Calculated properties

crystal, space group, system, theory, remark, result, experiment
Fe2P-type Pt2Ge, "P-62m, no. 189", -, vdW-DF2, -, formation energy per atom -0.20 eV per atom, -
AgPd(IO3)3, P-1, -, GGA-PBE, it relaxed far from the starting structure, atomic volume 17.6 Å3/atom, "volume = 15.61 Å³/atom (173 K, diffraction)"
BiO(IO3), Pca21, on the r2SCAN+rVV10 structure, QSGW, -, theoretical Eg 4.79 eV, "optical gap = 3.13 eV (orthorhombic, powder, 298 K, indirect, UV-vis diffuse reflectance)"
cubic diamond (C), -, -, r2SCANh, -, c33 1137 GPa; c44 603 GPa; c66 603 GPa, "C44 = 578 GPa (single crystal, 300 K)"
MoI2, "Cmce, no. 64", -, GGA-PBE, it relaxed far from the starting structure, unit-cell edge length a 17.476 Å; b-axis lattice constant 12.877 Å; c 12.868 Å, "a = 15.803, b = 12.562, c = 12.562 Å (diffraction, on the paper's own axes)"
θ-Fe4Al13, "C2/m, no. 12", -, AM05, -, unit-cell edge length a 15.319 Å; b-axis lattice constant 7.947 Å; c 12.324 Å; β angle 107.67 °, "a = 15.495, b = 8.084, c = 12.491 Å (monoclinic, powder XRD, on the paper's own axes)"
zinc-blende CdTe, -, lattice parameters and atomic positions from r2SCAN+rVV10, RPA, -, bulk modulus B0 43 GPa, "bulk modulus = 42.5 GPa (zincblende, ultrasonic)"
pyrochlore Nd2Zr2O7, -, -, optB86b-vdW, -, formation energy per atom -3.65 eV per atom, formation enthalpy = -967.24 kcal/mol (298 K)
ε-FeSi, P213, -, r2SCAN+rVV10, "the same as without the splitting, since it is a metal in r²SCAN+rVV10", ω_max(Γ) with LO-TO splitting 463 cm-1, -
ceria (CeO2), -, -, rev-vdW-DF2, -, unit-cell edge length a 5.443 Å, a = 5.395 Å (CaF2 type)
SrIn2As2, "P63/mmc, no. 194", -, RPBE, -, atomic volume 30.5 Å3/atom, -
rock-salt TiN, Fm-3m, -, vdW-DF-cx, -, c33 646 GPa; c44 169 GPa; c66 169 GPa, C44 = 170 GPa (cubic)
xenotime HoPO4, -, -, LAK, -, rigidity modulus μ of the isotropic aggregate 65.4 GPa; polycrystalline elastic modulus E 172 GPa; isotropic Poisson's ratio 0.314; c11 279 GPa; c12 33.1 GPa; c13 108 GPa, "Young's modulus = 170 GPa (polycrystal, 98% dense), Poisson's ratio = 0.299 (polycrystal, 98% dense)"
Y3Sc2Al3O12 garnet, -, -, optB86b-vdW, -, unit-cell edge length a 12.346 Å, a = 12.271 Å (diffraction)
cubic Fe3O4, -, -, revPBE, -, unit-cell edge length a 8.457 Å, a = 8.396 Å
LiSrBO3, "P21/c, no. 14", -, r²SCAN, -, atomic volume 11.7 Å3/atom, volume = 11.64 Å³/atom (diffraction)